formula	symmetry	functional	mean atomic volume [Å^3/atom]	experiment
alpha-BaSn(PO₄)₂	-	DFT-r2SCAN	14	volume = 14.13 Å³/atom (293 K, diffraction)
ScMgAl	P6₃/mmc	DFT-r2SCAN	20	-
ordered Hg₀.₂Cd₀.₈Te	R3m	DFT-r2SCAN	35	-
ScNbN2	Pnma	DFT-r2SCAN	11	-
MgIn₂GeO₆	R3	DFT-r2SCAN	11	-
Ta2MnAl3	R-3m	r2SCAN+rVV10	15	-
SrV4O9	P4/n	r2SCAN+U	13	volume = 13.19 Å³/atom (diffraction)
Ba₂TiO₄	I4/mmm	DFT-r2SCAN	15	Ba2TiO4 (P21/c): volume = 17.65 Å³/atom (diffraction)
Ba₇SrAs₁₆S₃₂	P1	HSEsol	26	-
Ti3VMo	C2/m	DFT-r2SCAN	16	-
CuAlTe₂	I4̄2d	DFT-r2SCAN	27	-
LaGeSbO₆	P312	r2SCAN+rVV10	13	-
SmPd₂Ga₂	I4/mmm	DFT-r2SCAN	19	volume = 18.52 Å³/atom (298 K, diffraction)
K₂S₂O₆	P321	DFT-r2SCAN	17	volume = 17.40 Å³/atom (diffraction)
B₆P	R3̄m	r2SCAN+rVV10	9	-
KZn₂GaTe₄	I4̄2m	DFT-HSE06	34	-
Cs3AlTe3	P21/c	r2SCAN+rVV10	44	volume = 44.95 Å³/atom (293 K, diffraction)
ZnMo₂O₄	Fd3̄m	r2SCAN+U	12	-
BaSr₂MgSi₂O₈	P3̄m1	DFT-HSE06	13	-
In₈(AsClF₅)(AsF₆)₇	P1	DFT-r2SCAN	16	-
NaSc₃S₄	R3̄m	DFT-r2SCAN	19	-
Ag2CdSiSe2S2	C2	DFT-HSE06	24	-
NiAs-type PtBi	-	r2SCAN+rVV10	23	volume = 22.13 Å³/atom (diffraction)
Ho2Pd2Pb	P4/mbm	DFT-r2SCAN	22	volume = 21.76 Å³/atom (diffraction)